intermetallic ScAl2 (P6/mmm) by r²SCAN → volume 18 Å³ per atom
antiperovskite Sr3SnO (Pm-3m) by HSE → volume 27 Å³ per atom
BaBe2Sb2 (P-3m1) by r²SCAN → volume 26 Å³ per atom
lithium cadmium tin sulfide (Li2CdSnS4) (I-42m) by r²SCAN → volume 23 Å³ per atom; vs measured: Li2CdSnS4 (Pmn21): volume 22.48 Å³/atom (296 K, diffraction)
Ba2TiOF6 (Cc) by r²SCAN → volume 15 Å³ per atom; vs measured: volume 15.49 Å³/atom (diffraction)
rubidium manganese antimonide (RbMnSb2) (I4/mmm) by r²SCAN → volume 33 Å³ per atom
K2CrTcO6 (Fm-3m) by r²SCAN → volume 11 Å³ per atom
V5C3As2 (R-3m) by GGA-PBE → volume 11 Å³ per atom